DFT results

Within r²SCAN+rVV10, K9Hg5TlTe5 (P42/m) is found to have an average volume per atom of 34.1 Å³/atom.

orthorhombic Mo₃TeS₅ (Cmc2₁) was studied in r²SCAN+rVV10, where its average volume per atom equals 19.5 Å³/atom.

trigonal NiPd₂Te₃Se₃ (P31m) was studied in r²SCAN+rVV10, where its average volume per atom equals 21.4 Å³/atom.

Within r²SCAN, orthorhombic Mn₂FeRh₄Sb (Pmmn) is found to have an average volume per atom of 14.7 Å³/atom.

Within r²SCAN+rVV10, orthorhombic Al₂GeSb₂SiO₁₂ (Cmm2) is found to have an average volume per atom of 9.5 Å³/atom.

Within r²SCAN+U, monoclinic NiHfTi₁₂O₂₈ (C2/m) is found to have an average volume per atom of 10.5 Å³/atom.

Within r²SCAN, orthorhombic CsAgZrS₃ (Cmcm) is found to have an average volume per atom of 25.6 Å³/atom.

Within r²SCAN, orthorhombic Zr₃NbN₄ (Cmmm) is found to have an average volume per atom of 11.7 Å³/atom.

Within r²SCAN+rVV10, tetragonal Ba₂NbO₄ (I4/mmm) is found to have an average volume per atom of 15.9 Å³/atom.

orthorhombic red lead was studied in PBEsol, where its average volume per atom equals 18.6 Å³/atom. Experiment gives it a volume of 18.19 Å³/atom (180 K, diffraction).

double perovskite NaBa₂IO₆ was studied in r²SCAN+rVV10, where its average volume per atom equals 14.3 Å³/atom.

Within HSE06+D3, As2Se3 (C2) is found to have an average volume per atom of 24.2 Å³/atom. When As2Se3 (P21/c) is measured, the volume is 25.93 Å³/atom (diffraction).

tetragonal RuIr₂Ga₄Sn (P4̄n2) was studied in r²SCAN, where its average volume per atom equals 16.0 Å³/atom.

Within r²SCAN, hexagonal LiTiW₃Si₈N₁₆ (P6₃/mmc) is found to have an average volume per atom of 10.5 Å³/atom.

rhombohedral SrTa₂Sb₂O₉ (R32) was studied in r²SCAN, where its average volume per atom equals 16.6 Å³/atom.

Within r²SCAN+rVV10, trigonal W₁₈TcS₃₅ (P3m1) is found to have an average volume per atom of 17.9 Å³/atom.

Within r²SCAN+U+rVV10, triclinic Cu₃O₂(O₂) (P1̄) is found to have an average volume per atom of 9.9 Å³/atom.

Within r²SCAN, LaGe (Cmcm) is found to have an average volume per atom of 27.0 Å³/atom.

Within r²SCAN, monoclinic NaLi₄CuSb₂ (Cc) is found to have an average volume per atom of 19.0 Å³/atom.

Within r²SCAN, triclinic Pb₃Sc₄O₁₂ (P1̄) is found to have an average volume per atom of 12.5 Å³/atom.

orthorhombic Cs₂PdAu₂ (Immm) was studied in r²SCAN+rVV10, where its average volume per atom equals 29.4 Å³/atom.

OsC2O2I2 (Fdd2) was studied in r²SCAN+rVV10, where its average volume per atom equals 22.1 Å³/atom.

SnSeS (F-43m) was studied in r²SCAN+rVV10, where its average volume per atom equals 24.9 Å³/atom.

monoclinic Cs₃KW₂S₈ (C2/c) was studied in HSE06+D3, where its average volume per atom equals 31.9 Å³/atom.